Computed values

Ba₂ZrSnO₆ [P4/mmm, No. 123] | G0W0+BSE | BSE refractive index at 589 nm 2.164
ordered Cd₀.₂₅Zn₀.₇₅O [R3m, No. 160], external pressure of 3 GPa | mBEEF | computed direct gap Eg,dir 0.755 eV; vs expt.: Cd0.25Zn0.75O (alloy, P63mc): band gap = 2.46 eV (film, near-band-edge luminescence)
rutile SnO2 [P42/mnm], +1.6% uniaxial strain along [110], other dimensions held | DFT-r2SCAN | lowest Γ-point phonon frequency excluding acoustic modes (imaginary reported as negative) 129.1 cm^-1
TiAlCo₂ [P4/mmm, No. 123] | DFT-r2SCAN | density ρ 6.515 g/cm3 | avg. NN distance rNN 2.517 Å | average nearest-neighbor distance around Ti (CN = 8) 2.517 Å | average nearest-neighbor distance around Al (CN = 8) 2.517 Å
ordered Hf₀.₅Zr₀.₅MoSi [Cm, No. 8] | DFT-r2SCAN | D(E) averaged from about 0.2 eV below to about 0.2 eV above EF 0.538 states/eV per atom | intraband plasma frequency ωp (isotropic average) 2.294 eV | direction-averaged ρλ 29.88 10⁻¹⁶ Ω m²
Zr₂ZnGa₃ [R3̄m, No. 166] | vdW-DF2 | V/N 18.5 Å^3/atom
HfTiSi [I4/mmm, No. 139] | HSE03 | D(E) averaged from about 0.2 eV below to about 0.2 eV above EF 0.749 states/eV per atom
KBiSe₂ [R3m, No. 160], external pressure of 4.5 GPa | DD-RSH-CAM | computed energy gap 1.80 eV; vs expt.: KBiSe2 (R-3m): optical gap = 1.09 eV (at room temperature, by diffuse reflectance, on a powder)
CaSc₂Rh₃ [P4/mmm, No. 123] | HSE12s | c33 194.9 GPa | c44 45.48 GPa | Poisson's ratio (Voigt–Reuss–Hill average) 0.291 | longitudinal wave speed cL in a polycrystal 5.196 km/s | speed of sound (shear waves, polycrystal) 2.820 km/s | θD^el 360.8 K
Fe₂CoGe [P4/mmm, No. 123], -1% equibiaxial strain in (100) | DFT-HSE06 | V/N 12.7 Å^3/atom
L12 Fe₃Ge, under biaxial strain of +1.6% in the (001) plane, other dimensions fixed | DFT-HSE06 | lowest Γ-point phonon frequency excluding acoustic modes (imaginary reported as negative) 180.8 cm^-1
NbCdBr₄ [C2/m, No. 12], in the unit cell of NbCdI₄ | r2SCAN+D3(BJ) | D(E) averaged from about 0.2 eV below to about 0.2 eV above EF 0.742 states/eV per atom